DFT results

ZrTiGe2N5 (space group P3m1) / r2SCAN / theoretical density: 5.58 g/cm3 / formation energy with respect to competing phases: 101 meV/atom / cohesive energy: 5.56 eV atom⁻¹ / total density of states (TDOS) at EF: 0.10 per eV per atom
low-temperature phase MnBi (space group P6_3/mmc) / r2SCAN / cell volume per atom: 24.3 Å³/atom; vs experimental value: volume = 24.50 Å³/atom (diffraction)
Nb2Te3 (space group P21/m) / the learned potential PET-MAD, at its own relaxed structure and not DFT's / mean atomic volume of the MLFF-optimized structure: 25.41 Å³/atom / MLFF-predicted E_form after MLFF relaxation: -0.548 eV atom⁻¹ / energy relative to competing phases from a machine-learning potential at its own optimized geometries: 11 meV/atom
YCoMnO5 (space group P2_1/c) / r2SCAN+U / magnetization M: 0.00 μ_B/atom
Cu5Si2 (space group P2_1/m) / r2SCAN / ΔEf: -0.01 eV atom⁻¹
GeSi2P4 (space group P-1) / r2SCAN+rVV10 / theoretical density: 3.54 g/cm3 / formation energy with respect to competing phases: 32 meV/atom / cohesive energy: 4.10 eV atom⁻¹ / total density of states (TDOS) at EF: 0.09 per eV per atom
ScMg2Si2 (space group P4/mmm) / r2SCAN / theoretical density: 2.62 g/cm3 / formation energy with respect to competing phases: 224 meV/atom / cohesive energy: 3.60 eV atom⁻¹ / total density of states (TDOS) at EF: 0.34 per eV per atom
BaCo2O3 (space group Cmc2_1) / r2SCAN+U / bulk modulus B: 95 GPa
RbSrSnNbO6 (space group F-43m) / HSE06 / theoretical Eg^dir: 4.96 eV / theoretical Eg (with SOC): 4.92 eV
Hf2Ta3Sn4 (space group Fmmm), non-spin-polarized / r2SCAN / cell volume per atom: 21.3 Å³/atom
Ba2CuO2(BO3) (space group P6_3/m) / r2SCAN / theoretical energy gap: 0.82 eV
Ga2TiO4Se (space group Pbcm) / r2SCAN+U+rVV10 / ΔEf: -2.20 eV atom⁻¹
IrSiP (space group Pmn2_1) / r2SCAN / magnetization M: 0.00 μ_B/atom
In4As2Se3 (space group Imm2) / r2SCAN+rVV10 / theoretical energy gap: 0.45 eV
Co6PdPt (space group P-6m2) / r2SCAN / cell volume per atom: 11.9 Å³/atom
Li2BaSiO4 (space group P63cm) / HSE06 / theoretical energy gap: 6.31 eV
HfCo3 (space group Cmcm) / r2SCAN (remark: the magnetic order is undecided) / magnetization M: 0.81 μ_B/atom; vs experimental value: HfCo3 (C15, Fd-3m): saturation moment per atom = 0.09 μB
PbZnO2(OH)2 (space group P2_1/c) / r2SCAN+rVV10 / magnetization M: 0.00 μ_B/atom
MgSi2Se5 (space group Pmma) / r2SCAN+rVV10 / magnetization M: 0.00 μ_B/atom
Ti3As4 (space group I-43d) / r2SCAN+rVV10 / ΔEf: -0.72 eV atom⁻¹
GeN (space group Cmc2_1) / r2SCAN / theoretical density: 4.84 g/cm3 / cohesive energy: 4.38 eV atom⁻¹
Ca2CdO3 (space group I4/mmm) / derived from G₀W₀@HSE06 / G₀W₀ quasiparticle gap opening relative to HSE06: 0.73 eV
Cr4B (space group Cmcm) / r2SCAN / theoretical density: 6.62 g/cm3 / formation energy with respect to competing phases: 19 meV/atom / cohesive energy: 4.18 eV atom⁻¹ / total density of states (TDOS) at EF: 0.31 per eV per atom; vs experimental value: Cr4B (orthorhombic, Fddd): density = 6.28 g/cm³
FeOBr (space group Pca2_1) / r2SCAN+U / magnetization M: 0.00 μ_B/atom
chalcopyrite AgGaS2, (211) slab / r2SCAN / surface energy: 0.56 J m⁻²
Ga5Ge3 (space group C2/m) / r2SCAN / magnetization M: 0.00 μ_B/atom
RuNb2O7 (space group C2/c) / r2SCAN+rVV10 / ΔEf: -2.38 eV atom⁻¹
ZnCr2ZrSe6 (space group Cm) / r2SCAN+rVV10 / theoretical density: 5.34 g/cm3 / formation energy with respect to competing phases: 98 meV/atom / cohesive energy: 4.11 eV atom⁻¹
NiGe3 (space group R-3m) / r2SCAN / theoretical density: 6.54 g/cm3 / formation energy with respect to competing phases: 60 meV/atom / cohesive energy: 4.14 eV atom⁻¹ / total density of states (TDOS) at EF: 0.24 per eV per atom
BaCl2 (space group I4_1/amd), (101) slab / r2SCAN+rVV10 / surface energy: 0.21 J m⁻²
MoMnSb2 (space group P-3m1) / r2SCAN+rVV10 (remark: the magnetic order is undecided) / magnetization M: 0.00 μ_B/atom
TiNb2Co4Zn (space group P4/mmm) / PBEsol / cell volume per atom: 13.0 Å³/atom